Simulation summary

formula & symmetry & system & method & result & experiment \\
\hline
B20 cobalt monogermanide & P2_13, cubic & point defect Sn_{Ge}, 1 in every 16 substituted & GGA-PBEsol & a 4.596 Å; average distance from the impurity site to the 13 nearest atoms 2.699 Å; atomic volume change ΔΩ/Ω0 1.811 % & - \\
MoSnS4 & Cm, monoclinic & - & PBE+D3(BJ) & a 11.40 Å; b 3.355 Å; c 6.252 Å; crystal density 4.843 g/cm^3; average nearest-neighbour interatomic distance 2.439 Å; angle β between the conventional lattice vectors a and c 100.6 deg & - \\
PtSnS2Se2 & P3m1, trigonal & - & PBE+D3(BJ) & a 3.707 Å; c 11.08 Å & - \\
PtSnSe4 & P2/m, monoclinic & point defect In_{Sn}, 1 in every 4 substituted & r2SCAN+D3(BJ) & a 5.489 Å; b 3.814 Å; c 6.578 Å; average distance from the impurity site to the 6 nearest atoms 2.729 Å; atomic volume change ΔΩ/Ω0 -2.957 % & - \\
AlPS4 & P222 & F substituting for S (site 2 of 2), 1 in 16 & PBE+D3(BJ) & a 5.783 Å; b 5.654 Å; c 8.864 Å; average distance from the impurity site to the 2 nearest atoms 2.370 Å; atomic volume change ΔΩ/Ω0 -1.379 % & - \\
TiAs & P63/mmc & - & GGA-PBE & a 3.653 Å; c 12.09 Å & a = 3.64, c = 12.05 Å (B_i) \\
KO4I & I41/a & S substituting for I, 1 in 4 & GGA-PBE & a 5.797 Å; c 13.21 Å; average distance from the impurity site to the 4 nearest atoms 1.495 Å; atomic volume change ΔΩ/Ω0 -1.994 % & - \\
lead fluoride (PbF2) & Immm, orthorhombic & biaxially strained by +1.6% in the (110) plane & GGA-PBEsol & a 4.088 Å; b 4.234 Å; c 5.987 Å & - \\
HfZrTiN3 & P3m1 & Nb substituting for Hf, 1 in 4 & GGA-PBE & a 3.160 Å; c 7.696 Å; average distance from the impurity site to the 6 nearest atoms 2.256 Å; atomic volume change ΔΩ/Ω0 -0.730 % & - \\
In3Ag7 & P3m1, trigonal & point defect Sn_{In} (site 3 of 3), 16.7% Sn substitution & PBE+D3(BJ) & a 3.017 Å; c 24.38 Å; average distance from the impurity site to the 9 nearest atoms 3.034 Å; atomic volume change ΔΩ/Ω0 0.381 % & - \\
C15b Ni5Zr & - & point defect Au_{Ni} (16-fold site), 1 in every 20 substituted & GGA-PBEsol & a 6.641 Å; average distance from the impurity site to the 16 nearest atoms 2.814 Å; atomic volume change ΔΩ/Ω0 1.605 % & - \\
GaAuLi2 & F-43m, cubic & point defect Pb_{Ga}, 25% Pb substitution & GGA-PBEsol & a 6.284 Å; average distance from the impurity site to the 8 nearest atoms 2.856 Å; atomic volume change ΔΩ/Ω0 5.495 % & - \\
YSc3AlInAs6 & Pmm2 & - & GGA-PBEsol & a 3.894 Å; b 5.537 Å; c 11.67 Å & - \\
NbAl5 & C2/c & - & GGA-PBEsol & a 8.685 Å; b 5.014 Å; c 9.307 Å & - \\
Ga2CO & Cm, monoclinic & - & PBE+D3(BJ) & a 5.735 Å; b 3.308 Å; c 5.630 Å; crystal density 5.536 g/cm^3; average nearest-neighbour interatomic distance 1.974 Å; average distance from Ga to its 4 nearest neighbors 2.018 Å & - \\
NiMoSi & F-43m, cubic & - & GGA-PBE & a 5.604 Å; crystal density 6.896 g/cm^3; average nearest-neighbour interatomic distance 2.427 Å; minimum interatomic distance 2.427 Å & - \\
CdI2-type hafnium diselenide & - & - & PBE+D3(BJ) & a 3.720 Å; c 6.085 Å; crystal density 7.661 g/cm^3; average nearest-neighbour interatomic distance 2.670 Å; average distance from Se to its 3 nearest neighbors 2.670 Å & a = 3.748 Å (CdI2 type), density = 7.46 g/cm³ \\
MgNaBO3 & C2/c, monoclinic & - & r²SCAN & a 4.987 Å; b 8.794 Å; c 5.476 Å; angle β between the conventional lattice vectors a and c 100.7 deg & a = 5.013, b = 8.801, c = 5.528 Å (295 K, powder X-ray diffraction, on the paper's own axes) \\
Al2NiCo & P4/mmm, tetragonal & - & GGA-PBE & a 2.892 Å; c 5.689 Å; crystal density 5.987 g/cm^3; average nearest-neighbour interatomic distance 2.484 Å; minimum interatomic distance 2.476 Å & - \\
ReTaSi4 & P-1, triclinic & - & GGA-PBE & a 3.227 Å; b 4.576 Å; c 6.498 Å; crystal density 9.558 g/cm^3; average nearest-neighbour interatomic distance 2.636 Å; average distance from Ta to its 10 nearest neighbors 2.651 Å & - \\
ZrTa4C5 & C2/m & - & GGA-PBE & a 10.60 Å; b 3.194 Å; c 7.830 Å & - \\
ordered Ta0.5Nb0.5N & Pmm2, orthorhombic & - & GGA-PBEsol & a 2.865 Å; b 2.931 Å; c 5.075 Å & - \\
titanium orthosilicate (TiSiO4) & P2, monoclinic & - & GGA-PBE & a 5.902 Å; b 5.398 Å; c 9.359 Å; crystal density 2.338 g/cm^3; average nearest-neighbour interatomic distance 1.691 Å; angle β between the conventional lattice vectors a and c 90.04 deg & - \\
HfTa4Nb2C7 & R3m & P substituting for C (site 2 of 7), 14.3% P & GGA-PBEsol & a 3.177 Å; c 56.81 Å; average distance from the impurity site to the 6 nearest atoms 2.608 Å; atomic volume change ΔΩ/Ω0 6.265 % & - \\
ordered Sc0.5In0.25Al0.25N & R-3m, rhombohedral & - & GGA-PBEsol & a 3.145 Å; c 30.36 Å & - \\
AuBe & P213 & - & GGA-PBEsol & a 4.658 Å & a = 4.668 Å (FeSi type (B20)) \\
La2TaAsO8 & Cm & - & GGA-PBEsol & a 14.08 Å; b 3.906 Å; c 5.540 Å; crystal density 7.217 g/cm^3; average nearest-neighbour interatomic distance 1.968 Å; angle β between the conventional lattice vectors a and c 92.62 deg & - \\
ordered Sn1.5Ge1.5N4 & P-6, hexagonal & point defect S_{N} (next to 3 Sn), 1 in every 16 substituted & GGA-PBEsol & a 8.597 Å; c 3.278 Å; average distance from the impurity site to the 3 nearest atoms 2.461 Å; atomic volume change ΔΩ/Ω0 5.158 % & - \\
ordered Sb2Se0.5Te2.5 & P-1, triclinic & - & PBE+D3(BJ) & a 4.220 Å; b 7.285 Å; c 10.24 Å; crystal density 6.538 g/cm^3; average nearest-neighbour interatomic distance 2.995 Å; average distance from Se to its 6 nearest neighbors 3.030 Å & - \\
Sn2HfGeO8 & Imm2, orthorhombic & - & GGA-PBE & a 6.719 Å; b 6.745 Å; c 6.322 Å & - \\
V2CP MAX phase & P63/mmc & - & GGA-PBEsol & a 3.034 Å; c 10.81 Å; crystal density 5.583 g/cm^3; average nearest-neighbour interatomic distance 2.136 Å; minimum interatomic distance 2.048 Å & a = 3.08, c = 10.9 Å, density = 5.38 g/cm³ (theoretical density from lattice parameters) \\
Al10CuLiO16 & P2/m, monoclinic & - & GGA-PBEsol & a 5.634 Å; b 5.671 Å; c 7.952 Å & - \\